First-principles data

AlNi3Ti2 [P4/mmm]
functional: AM05
density of states within about 0.2 eV of the Fermi level: 1.085 states/eV per atom

Cd3HgS3Se [Pm]
functional: SevenNet-l3i5 (machine-learned potential)
bulk modulus: 51 GPa

Ag2LuY3 [P4/mmm]
functional: r2SCAN
density of states within about 0.2 eV of the Fermi level: 0.939 states/eV per atom
Drude plasma energy (mean over directions): 3.576 eV
Drude plasma energy (in the basal plane): 4.150 eV
Drude plasma energy (along c): 1.979 eV
resistivity times mean free path, ρλ (mean over directions): 15.12 10⁻¹⁶ Ω m²
resistivity times mean free path, ρλ (in the basal plane): 11.41 10⁻¹⁶ Ω m²

Sr2Cu [I4/mcm]
functional: PET-MAD-S 1.6 (machine-learned potential)
lowest optical phonon at the zone centre (negative if imaginary): -34.91 cm⁻¹

EuIO4Sc2 [P4/mmm]
functional: PBEsol
remark: without LO-TO splitting
highest zone-center phonon frequency: 546 cm⁻¹

BaGaRh [P4/nmm]
functional: PBEsol
volume: 26 Å³ per atom

anticotunnite lithia, -1% uniaxial strain along [010]
functional: PBEsol
remark: without LO-TO splitting
highest zone-center phonon frequency: 672 cm⁻¹
measured: unstrained Li2O (antifluorite, Fm-3m): highest zone-centre phonon 520 cm⁻¹ (powder, Raman spectroscopy)

C2Ge2Mo3Ti [P3m1], on the lattice of Nb3TiC2Ge2
functional: PBEsol
resistivity from phonons at 300 K (in the basal plane): 28.92 μΩ cm
resistivity from phonons at 300 K (along c): 58.93 μΩ cm
electron-phonon coupling constant λ: 0.608
electrons' mean free path at 300 K: 4.124 nm